Crystal  Symmetry  System  Functional  Remark  Result  measured
β-gallium selenide  P6$_{3}$/mmc, hexagonal  (10$\bar{1}$0) in-plane biaxial strain of -1%  rVV10  without LO-TO splitting  highest zone-center phonon frequency 291 cm⁻¹  unstrained GaSe (hexagonal layered (beta), P63/mmc): highest zone-centre phonon 306.4 cm⁻¹ (single crystal, Raman scattering)
trigonal Ge$_{4}$S$_{3}$Se$_{3}$Te$_{2}$  P3m1, trigonal  -  DFT-HSE06  -  density of states within about 0.4 eV of the Fermi level 0.324 states/eV per atom  -
tetragonal AlInO$_{2}$  I4mm, tetragonal  -  DFT (LDA)  doubtful: it includes the strain energy of another functional's geometry  formation energy -2.19 eV per atom  -
tetragonal Al$_{3}$As$_{4}$In$_{2}$P  I$\bar{4}$m2, tetragonal  -  DFT-r2SCAN  without LO-TO splitting  highest zone-center phonon frequency 412 cm⁻¹  -
rhombohedral Al$_{3}$CoTi$_{2}$  R$\bar{3}$m, rhombohedral  -  DFT-r2SCAN  -  theoretical band gap 0.00 eV  -
trigonal Mo$_{4}$W$_{5}$  P$\bar{3}$m1, trigonal  -  rMS-RPBEl  -  density of states within about 0.2 eV of the Fermi level 0.503 states/eV per atom  -
hexagonal C$_{5}$V$_{2}$W$_{3}$  P$\bar{6}$m2, hexagonal  -  DFT-HSE06  -  lowest optical phonon at the zone centre (negative if imaginary) 76.84 cm⁻¹  -
rhombohedral AlAs$_{2}$B$_{4}$P$_{3}$  R3m, rhombohedral  -  SG4  -  elastic constant C44 59.70 GPa; Poisson's ratio (Hill average) 0.237; Vickers hardness (empirical estimate) 12.49 GPa; longitudinal speed of sound in a polycrystal 7.988 km/s; transverse speed of sound in a polycrystal 4.687 km/s; elastic Debye temperature 645.0 K  -
scheelite-type yttrium orthovanadate  I4$_{1}$/a, tetragonal  -  DFT-PBEsol  -  elastic constant C33 222.0 GPa; elastic constant C44 58.33 GPa; Poisson's ratio (Hill average) 0.326; longitudinal speed of sound in a polycrystal 6.959 km/s; transverse speed of sound in a polycrystal 3.535 km/s; elastic Debye temperature 520.6 K  YVO4 (I41/amd): Poisson's ratio 0.33 (single crystal, Nd-doped)
LiHfIrGe  F-43m  +1.5% shear strain between [001] and [110]  DFT-PBEsol  -  theoretical band gap 1.07 eV  -
cubic hafnium(IV) nitride  -  uniaxially strained by -3% along [110]  DFT-r2SCAN  -  theoretical band gap 1.28 eV  unstrained Hf3N4 (I-43d): band gap 1.8 eV (at an unstated temperature, by x-ray absorption and emission)
monoclinic AuLaO$_{2}$S  P2$_{1}$, monoclinic  (001) in-plane biaxial strain of -3.6%  GW (G0W0 from PBE)  -  theoretical band gap 2.48 eV  -
monoclinic scandium(III) selenide (Sc$_{2}$Se$_{3}$)  C2/m, monoclinic  -  DFT-PBEsol  -  formation energy -1.67 eV per atom  -
rhombohedral Sb$_{2}$SnTe$_{4}$  R$\bar{3}$m, rhombohedral  (0001) in-plane biaxial strain of +1.2%  r²SCAN+rVV10  -  energy relative to the unstrained cell 2.150 meV/atom; mean in-plane stress, positive in tension 0.863 GPa  -
L12 TiIr3  Pm-3m  -  DFT-r2SCAN  without LO-TO splitting  highest zone-center phonon frequency 209 cm⁻¹  -
monoclinic Ga$_{4}$O$_{7}$Sr  C2/c, monoclinic  uniaxially strained by +1.5% along [010]  DFT-r2SCAN  -  energy relative to the unstrained cell 1.219 meV/atom; uniaxial stress, positive in tension 1.859 GPa  -
Al8P3As4Sb  Pm  -  DFT-r2SCAN  doubtful  static dielectric constant 10.2  -
orthorhombic AlN$_{3}$Zr$_{2}$  Immm, orthorhombic  -  r²SCAN-L  -  formation energy -1.52 eV per atom  -
GeSi3  P3m1  -1.2% biaxial strain in the (0001) plane  PET-OMAD-S (machine-learned potential)  -  volume 20.2 Å³ per atom  -
Y3PdZn2  P4/mmm  -  DFT-HSE06  -  bulk modulus 69 GPa  -
monoclinic Al$_{2}$BGaN$_{4}$  Pm, monoclinic  -  r²SCAN+SOC  -  volume 9.4 Å³ per atom  -
cubic AlIrMgTi  F$\bar{4}$3m, cubic  -  DFT-r2SCAN  -  static dielectric constant 36.4  -
orthorhombic As$_{2}$FeO  Pmc2$_{1}$, orthorhombic  -  SOGGA  -  largest spin moment on one atom 3.099 μB  -
BaAlGaB2O7  R3  -  HSE06+BSE  -  binding energy of the lowest direct exciton 1.353 eV; energy of the lowest bright exciton 4.805 eV; refractive index at 589 nm with excitons 1.669  -
PbHfO3  R3m  at 10 GPa  PET-MAD-S 1.6 (machine-learned potential)  -  volume 13.5 Å³ per atom  PbHfO3 (Pbam) at ambient pressure: volume 13.97 Å³/atom (diffraction)
Ba3Sr5Pb16  Pm  -  mBEEF  doubtful: it includes the strain energy of another functional's geometry  formation energy -0.53 eV per atom  -
tetragonal titanium orthosilicate (TiSiO$_{4}$)  I$\bar{4}$, tetragonal  (001) in-plane biaxial strain of +2%  DFT-PBEsol  -  lowest optical phonon at the zone centre (negative if imaginary) 56.57 cm⁻¹  -
monoclinic Na$_{2}$Pb$_{2}$S$_{3}$  C2/m, monoclinic  -  DFT-r2SCAN  -  volume 28.7 Å³ per atom  -
tetragonal As$_{2}$CaCs$_{2}$Mg  P$\bar{4}$m2, tetragonal  -  HISS  -  mean electron effective mass 0.21 electron masses  -
orthorhombic indium niobate (InNbO$_{4}$)  Cmcm, orthorhombic  -  DFT-PBEsol  -  formation energy -2.22 eV per atom  -
orthorhombic Ca$_{2}$O$_{4}$Pt  Cmmm, orthorhombic  -  DFT-HSE06  -  theoretical band gap 3.13 eV  -
orthorhombic Al$_{5}$IrTi$_{2}$  C222, orthorhombic  -  DFT-r2SCAN  -  density of states within about 0.2 eV of the Fermi level 0.469 states/eV per atom  -